Calculated properties

Task: estimate the PET-OMat-S (machine-learned potential) result for AuNiSn2 (space group R3).
Answer: bulk elastic modulus 92 GPa

Q: What does DFT (PBE) give for ZrAl (space group R-3m)?
A: The volume per atom is 20.2 A^3/atom.

Task: estimate the r2SCAN+rVV10 result for MoNbS3Se (space group Pm).
Answer: volume per atom 19.3 A^3/atom

Q: What does PET-OMat-S (machine-learned potential) give for Pd3Ni4Ge4Si (space group I4mm)?
A: The formation enthalpy is -0.30 eV/atom.

Q: What does DFT (PBE) give for AuIn3PAs3 (space group Amm2)?
A: The volume per atom is 27.7 A^3/atom.

Task: estimate the DFT (PBEsol) result for In3Ga2Sb5 (space group R3m) (-1% biaxial strain in the (0001) plane).
Answer: lattice parameter a 4.454 Å, c-axis lattice parameter 55.48 Å, crystallographic density D_x 5.711 g cm⁻³, average nearest-neighbor distance 2.709 Å, minimum distance from Sb to its nearest neighbors 2.647 Å and maximum first-shell Sb–neighbour separation r_max 2.818 Å

Q: What does DFT (PBEsol) give for ScGaSb2 (space group P3m1)?
A: The volume per atom is 31.8 A^3/atom.

Experiment gives CeAuSb2 (P4/nmm) a saturation moment per atom of 0.4125 μB (single crystal, in a saturating field, along c, 1.5 K, vibrating sample magnetometry up to 30 T).
Q: What does DFT-LDA give for CeAuSb2 (space group P4/nmm)?
A: The net magnetization is 0.11 Bohr magnetons per atom.